First-principles data

Compound, Space group, Case, Theory, Remark, Result, experimental value
InGa2AlAs4, I-4, -, LDA, without LO-TO splitting, highest zone-center phonon frequency 347 cm⁻¹, -
Pb3SeTe2, P-3m1, -, PBEsol, without LO-TO splitting, highest zone-center phonon frequency 130 cm⁻¹, -
Hf2GaSi3, R-3m, -, PET-OMAD-S (machine-learned potential), -, formation energy -0.28 eV per atom, -
SrZrN2, P4/nmm, -, r²SCAN, -, lowest optical phonon at the zone centre (negative if imaginary) 81.44 cm⁻¹; mean lattice thermal conductivity at 300 K 5.281 W/(m K); lattice thermal conductivity across the c axis at 300 K 5.714 W/(m K); lattice thermal conductivity along the c axis at 300 K 4.417 W/(m K); mean lattice thermal conductivity at 300 K with a single isotope of each element 5.306 W/(m K), -
Na2AgRhCl6, R3, -, r²SCAN+D3(BJ), doubtful, hole mass (harmonic mean over directions) 4.545 m_e, -
C54 titanium disilicide, -, -1.2% biaxial strain in the (001) plane, r²SCAN, -, calculated band gap 0.00 eV, "unstrained TiSi2 (face-centred orthorhombic, Fddd): band gap 0 eV (a metal, no gap)"
TbRu2B2, I4/mmm, "-1.5% uniaxial strain along [110], other dimensions held", r²SCAN, -, lowest optical phonon at the zone centre (negative if imaginary) 92.20 cm⁻¹, -
ZrHf2S2Se4, P3m1, -, vdW-DF, -, calculated smallest direct gap 1.043 eV, -
HfV2B6, P6/mmm, -, MACE-MPA-0 (machine-learned potential), -, shear modulus (Hill average) 223.8 GPa; Young's modulus (Hill average) 529.9 GPa; elastic constant C11 607.4 GPa; elastic constant C12 104.0 GPa; elastic constant C13 157.2 GPa; elastic constant C33 471.2 GPa, -
CuPd2In, Fm-3m, on the lattice of HfPd2In, HSE06, -, lowest optical phonon at the zone centre (negative if imaginary) 72.26 cm⁻¹, -
Ru2NiAl3, P-3m1, -, WC, -, volume 12.8 Å³ per atom, -
zinc-blende gallium(III) antimonide, -, +2% biaxial strain in the (001) plane, M06-SX, -, "calculated smallest direct gap 0.707 eV; energy relative to the unstrained cell 5.710 meV/atom; mean in-plane stress, positive in tension 1.683 GPa", "unstrained GaSb (zinc blende, F-43m): band gap 0.81 eV (0 K, low-temperature photoluminescence)"
YSc2GaN4, Cmmm, -, PBEsol, -, formation energy -1.48 eV per atom, -
Ti3S4Se2, P3m1, -, LDA, doubtful: it includes the strain energy of another functional's geometry, formation energy -1.36 eV per atom, -
Hg6S3Se2Te, P-4m2, -, r²SCAN, -, calculated band gap 0.00 eV, -
Na3Ag3Sb2, R-3m, -, LDA, doubtful: it includes the strain energy of another functional's geometry, formation energy -0.22 eV per atom, -
La4Sc, R-3m, at 2 GPa, PET-MAD-S 1.6 (machine-learned potential), -, volume 31.7 Å³ per atom, -
orthorhombic osmium diboride, Pmmn, at 3 GPa, revTPSS, -, volume 9.0 Å³ per atom, OsB2 (Pmmn) at ambient pressure: volume 9.18 Å³/atom (diffraction)
2H-tantalum disulphide, -, +1.5% biaxial strain in the (0001) plane, MS1, -, calculated band gap 0.00 eV, -
Ge6S2Te3Se, Cm, -, r²SCAN, doubtful: it relaxed to a cell whose proportions differ from the given one's by over 8%, mean electron effective mass 0.22 electron masses, -
beta-nickel monoaluminide, -, +1.5% shear strain between [110] and [001], WC, -, density of states within about 0.2 eV of the Fermi level 0.414 states/eV per atom; mean Fermi velocity 7.002 10⁵ m/s, -
Na2MgCl4, Cmmm, -, r²SCAN+D4, -, calculated smallest direct gap 6.147 eV, -
tricopper germanide (Cu3Ge), Pm-3m, -, optB88-vdW, -, volume 13.0 Å³ per atom, -
TlPbTeBr, R3m, on the lattice of TlPbTeCl, r²SCAN, -, mean distance to the nearest neighbour 3.204 Å; mean distance from the Br site to its 6 nearest neighbours 3.296 Å, -